Q: What does GGA-PBEsol give for Hf2TiSiO8 (I-4m2) (-1.2% uniaxial strain along [110])?
A: The cell parameter a is 6.633 angstrom, the c-axis lattice parameter is 6.153 angstrom, the theoretical density is 6.883 g/cc, the mean nearest-neighbour distance is 1.775 angstrom, the first-shell Hf bond distance (max.) is 2.332 angstrom and the average strain perpendicular to the loading direction is 0.446 %.

Q: What does GGA-PBEsol give for W2Hf2CaS6 (P4/mmm) (under 5 GPa pressure)?
A: The cell parameter a is 4.738 angstrom, the c-axis lattice parameter is 8.885 angstrom, the theoretical density is 7.966 g/cc, the mean nearest-neighbour distance is 2.475 angstrom, the smallest first-neighbour distance of calcium is 3.124 angstrom and the first-shell Ca bond distance (max.) is 3.351 angstrom.

Q: What does GGA-PBEsol give for ScMn6Sn3Si3 (P-6m2) (-1.2% biaxial strain in the (0001) plane)?
A: The cell parameter a is 5.031 angstrom, the c-axis lattice parameter is 8.603 angstrom, the theoretical density is 7.176 g/cc, the mean nearest-neighbour distance is 2.540 angstrom, the smallest first-neighbour distance of manganese is 2.459 angstrom and the first-shell Mn bond distance (max.) is 2.676 angstrom.

Task: estimate the GGA-PBE result for SnSi3Ge4 (P-4m2) (+0.8% uniaxial strain along [001]).
Answer: cell parameter a 4.052 angstrom, c-axis lattice parameter 11.60 angstrom, theoretical density 4.301 g/cc, mean nearest-neighbour distance 2.470 angstrom, smallest first-neighbour distance of germanium 2.443 angstrom and first-shell Ge bond distance (max.) 2.624 angstrom

Task: estimate the GGA-PBE result for MoNBr (Cmmm) (at 6 GPa).
Answer: cell parameter a 6.569 angstrom, unit-cell parameter b 9.351 angstrom, c-axis lattice parameter 3.086 angstrom, theoretical density 6.652 g/cc, mean nearest-neighbour distance 2.174 angstrom and first-shell ⟨d⟩ at the Mo site 2.009 angstrom

Task: estimate the DFT-LDA result for NbSrO2S (P4/mmm).
Answer: cell parameter a 4.011 angstrom, c-axis lattice parameter 4.853 angstrom, theoretical density 5.202 g/cc and mean nearest-neighbour distance 2.256 angstrom

Q: What does GGA-PBEsol give for GaSc6N7 (Immm) (+0.5% (001) biaxial strain)?
A: The cell parameter a is 3.158 angstrom, the unit-cell parameter b is 4.489 angstrom, the c-axis lattice parameter is 21.84 angstrom, the theoretical density is 4.694 g/cc, the mean nearest-neighbour distance is 2.211 angstrom and the smallest first-neighbour distance of gallium is 2.176 angstrom.

Q: What does PBE+U give for GaFeMn2O5 (P6_3/mmc)?
A: The cell parameter a is 3.312 angstrom and the c-axis lattice parameter is 23.07 angstrom.

Task: estimate the GGA-PBEsol result for HfSnGe4Si2O16 (C2/m).
Answer: cell parameter a 8.876 angstrom, unit-cell parameter b 5.833 angstrom, c-axis lattice parameter 10.01 angstrom, theoretical density 6.412 g/cc, mean nearest-neighbour distance 1.868 angstrom and lattice angle β of the conventional cell 115.9 °

Task: estimate the GGA-PBEsol result for NbTa5C3N3 (Imm2).
Answer: cell parameter a 5.849 angstrom, unit-cell parameter b 9.058 angstrom, c-axis lattice parameter 5.255 angstrom, theoretical density 12.83 g/cc and mean nearest-neighbour distance 2.100 angstrom

Q: What does DFT-LDA give for ordered Zr0.5Ti0.5WSi2 (Pmm2) (-0.5% (100) biaxial strain)?
A: The cell parameter a is 2.989 angstrom, the unit-cell parameter b is 7.916 angstrom, the c-axis lattice parameter is 5.102 angstrom, the theoretical density is 8.517 g/cc, the mean nearest-neighbour distance is 2.566 angstrom and the smallest first-neighbour distance of zirconium is 2.709 angstrom.

Q: What does GGA-PBE give for C15 Ir2Sr (uniaxial strain ε = -1.2% along [111])?
A: The cell parameter a is 7.741 angstrom, the theoretical density is 13.52 g/cc, the mean nearest-neighbour distance is 2.877 angstrom, the smallest first-neighbour distance of strontium is 3.187 angstrom, the first-shell Sr bond distance (max.) is 3.364 angstrom and the average strain perpendicular to the loading direction is 0.394 %.
Experiment gives unstrained Ir2Sr (MgCu2 type, Fd-3m) a = 7.684 Å.

Q: What does GGA-PBE give for ScYO3 (P63/mmc) (at 3 GPa)?
A: The cell parameter a is 3.582 angstrom, the c-axis lattice parameter is 12.60 angstrom, the theoretical density is 4.314 g/cc, the mean nearest-neighbour distance is 2.178 angstrom, the smallest first-neighbour distance of oxygen is 2.068 angstrom and the first-shell O bond distance (max.) is 2.256 angstrom.
Experimentally, ScYO3 (perovskite, Pnma) at ambient pressure has a density of 4.931 g/cm³ (from unit-cell volume).

Q: What does DFT-LDA give for NiPdGeSi (Pmn2_1)?
A: The cell parameter a is 3.352 angstrom, the unit-cell parameter b is 5.539 angstrom, the c-axis lattice parameter is 5.869 angstrom, the theoretical density is 8.102 g/cc and the mean nearest-neighbour distance is 2.360 angstrom.

Q: What does r²SCAN give for Ga5N2As3 (Imm2) (under 6 GPa pressure)?
A: The cell parameter a is 3.606 angstrom, the unit-cell parameter b is 18.54 angstrom, the c-axis lattice parameter is 4.966 angstrom, the theoretical density is 6.017 g/cc, the mean nearest-neighbour distance is 2.116 angstrom and the smallest first-neighbour distance of nitrogen is 1.958 angstrom.

Q: What does GGA-PBEsol give for 4H-carborundum (under 6 GPa pressure)?
A: The cell parameter a is 3.051 angstrom, the c-axis lattice parameter is 9.988 angstrom, the theoretical density is 3.307 g/cc, the mean nearest-neighbour distance is 1.868 angstrom, the smallest first-neighbour distance of carbon is 1.867 angstrom and the first-shell C bond distance (max.) is 1.878 angstrom.
As measured, SiC (4H, P63mc) at ambient pressure has a = 3.081, c = 10.085 Å. As measured, SiC (mixed 4H and 6H, P63mc) at ambient pressure has a density of 3.21 g/cm³ (ceramic, sintered with 1.5 wt% C added, about 0.6 wt% O in powder).

Task: estimate the PBE+U result for Nb2PbMn2O9 (Cmc2_1).
Answer: cell parameter a 24.14 angstrom, unit-cell parameter b 5.663 angstrom and c-axis lattice parameter 5.560 angstrom

Q: What does PBE+D3(BJ) give for MoTaSe4 (P-6m2) (-1.5% (0001) biaxial strain)?
A: The cell parameter a is 3.303 angstrom, the c-axis lattice parameter is 12.72 angstrom, the theoretical density is 8.189 g/cc, the mean nearest-neighbour distance is 2.552 angstrom, the smallest first-neighbour distance of tantalum is 2.572 angstrom and the first-shell Ta bond distance (max.) is 2.572 angstrom.

Q: What does PBE+D3(BJ) give for 2H-gallium monosulfide?
A: The cell parameter a is 3.587 angstrom, the c-axis lattice parameter is 15.42 angstrom, the theoretical density is 3.936 g/cc, the mean nearest-neighbour distance is 2.340 angstrom, the smallest first-neighbour distance of sulfur is 2.340 angstrom and the first-shell S bond distance (max.) is 2.340 angstrom.
Experimentally, it has a = 3.587, c = 15.492 Å (quoted experimental value) and a density of 3.86 g/cm³ (298 K).

Q: What does GGA-PBEsol give for Re2V2TaSc (Imm2)?
A: The cell parameter a is 5.087 angstrom, the unit-cell parameter b is 5.153 angstrom, the c-axis lattice parameter is 7.211 angstrom, the theoretical density is 12.30 g/cc, the mean nearest-neighbour distance is 2.691 angstrom and the smallest first-neighbour distance of scandium is 2.989 angstrom.

Task: estimate the GGA-PBE result for Bi3Tl2LiSe6 (C2/m) (-1.5% (010) biaxial strain).
Answer: cell parameter a 14.51 angstrom, unit-cell parameter b 4.308 angstrom, c-axis lattice parameter 12.18 angstrom, theoretical density 7.422 g/cc, mean nearest-neighbour distance 2.964 angstrom and smallest first-neighbour distance of thallium 3.154 angstrom

Task: estimate the GGA-PBEsol result for Pt2CoRh (C2/m) (uniaxial strain ε = -1% along [001]).
Answer: cell parameter a 8.920 angstrom, unit-cell parameter b 2.705 angstrom, c-axis lattice parameter 4.614 angstrom, theoretical density 16.75 g/cc, mean nearest-neighbour distance 2.659 angstrom and smallest first-neighbour distance of platinum 2.654 angstrom

Q: What does GGA-PBE give for ordered Sc0.8In0.2N (C2/m)?
A: The cell parameter a is 10.66 angstrom, the unit-cell parameter b is 3.230 angstrom, the c-axis lattice parameter is 7.884 angstrom, the theoretical density is 5.115 g/cc, the mean nearest-neighbour distance is 2.233 angstrom and the lattice angle β of the conventional cell is 119.3 °.

Task: estimate the GGA-PBEsol result for WC-type NbN (P-6m2).
Answer: cell parameter a 2.934 angstrom, c-axis lattice parameter 2.855 angstrom, theoretical density 8.341 g/cc, mean nearest-neighbour distance 2.215 angstrom, smallest first-neighbour distance of nitrogen 2.215 angstrom and first-shell N bond distance (max.) 2.215 angstrom
As measured, NbN (P-6m2) has a = 2.95, c = 2.772 Å (WC type, N-deficient, NbN0.80-NbN0.90). As measured, NbN (phase not stated) has a density of 8.4 g/cm³ (298 K).

Q: What does GGA-PBEsol give for zinc aluminate spinel (uniaxial strain ε = +1.5% along [111])?
A: The cell parameter a is 8.136 angstrom, the theoretical density is 4.524 g/cc, the mean nearest-neighbour distance is 1.930 angstrom, the smallest first-neighbour distance of aluminum is 1.921 angstrom, the first-shell Al bond distance (max.) is 1.932 angstrom and the average strain perpendicular to the loading direction is -0.322 %.
When unstrained ZnAl2O4 (spinel, Fd-3m) is measured, a = 8.087 Å and the density is 4.59 g/cm³ (X-ray density).

Q: What does PBE+D3(BJ) give for MoOS (P4/nmm)?
A: The cell parameter a is 3.219 angstrom, the c-axis lattice parameter is 7.785 angstrom, the theoretical density is 5.928 g/cc and the mean nearest-neighbour distance is 2.247 angstrom.

Q: What does GGA-PBEsol give for Nb2TaCN2 (P-6m2) (+3% (0001) biaxial strain)?
A: The cell parameter a is 3.050 angstrom, the c-axis lattice parameter is 8.483 angstrom, the theoretical density is 9.882 g/cc, the mean nearest-neighbour distance is 2.240 angstrom, the smallest first-neighbour distance of nitrogen is 2.231 angstrom and the first-shell N bond distance (max.) is 2.295 angstrom.

Q: What does r²SCAN give for Ni2LaSi (R-3m)?
A: The cell parameter a is 3.987 angstrom, the c-axis lattice parameter is 15.10 angstrom, the theoretical density is 6.815 g/cc, the mean nearest-neighbour distance is 2.509 angstrom, the smallest first-neighbour distance of silicon is 2.349 angstrom and the first-shell Si bond distance (max.) is 2.349 angstrom.
Experiment gives Ni2LaSi (R-3m) a = 4.026, c = 15.066 Å (293 K, diffraction).

Task: estimate the GGA-PBE result for ZnAgZrC2 (I-4m2) (under 3 GPa pressure).
Answer: cell parameter a 4.019 angstrom, c-axis lattice parameter 11.50 angstrom, theoretical density 5.159 g/cc, mean nearest-neighbour distance 2.105 angstrom, smallest first-neighbour distance of zinc 2.167 angstrom and first-shell Zn bond distance (max.) 2.167 angstrom

Q: What does GGA-PBEsol give for ScInN2 (R-3m) (-0.8% uniaxial strain along [0001])?
A: The cell parameter a is 3.257 angstrom, the c-axis lattice parameter is 15.44 angstrom, the theoretical density is 6.592 g/cc, the mean nearest-neighbour distance is 2.261 angstrom, the smallest first-neighbour distance of scandium is 2.242 angstrom and the first-shell Sc bond distance (max.) is 2.242 angstrom.

Task: estimate the GGA-PBEsol result for ordered MgSn0.5Ge0.5O3 (R3) (under 4 GPa pressure).
Answer: cell parameter a 5.098 angstrom, c-axis lattice parameter 13.71 angstrom, theoretical density 5.423 g/cc, mean nearest-neighbour distance 1.944 angstrom, smallest first-neighbour distance of germanium 1.870 angstrom and first-shell Ge bond distance (max.) 1.967 angstrom

Task: estimate the GGA-PBEsol result for cubic Sn2K2O3.
Answer: cell parameter a 8.316 angstrom, theoretical density 4.200 g/cc, mean nearest-neighbour distance 2.282 angstrom, smallest first-neighbour distance of potassium 2.818 angstrom and first-shell K bond distance (max.) 2.958 angstrom
In experiments on Sn2K2O3 (rhombohedral, R-3m), the density is 3.98 g/cm³.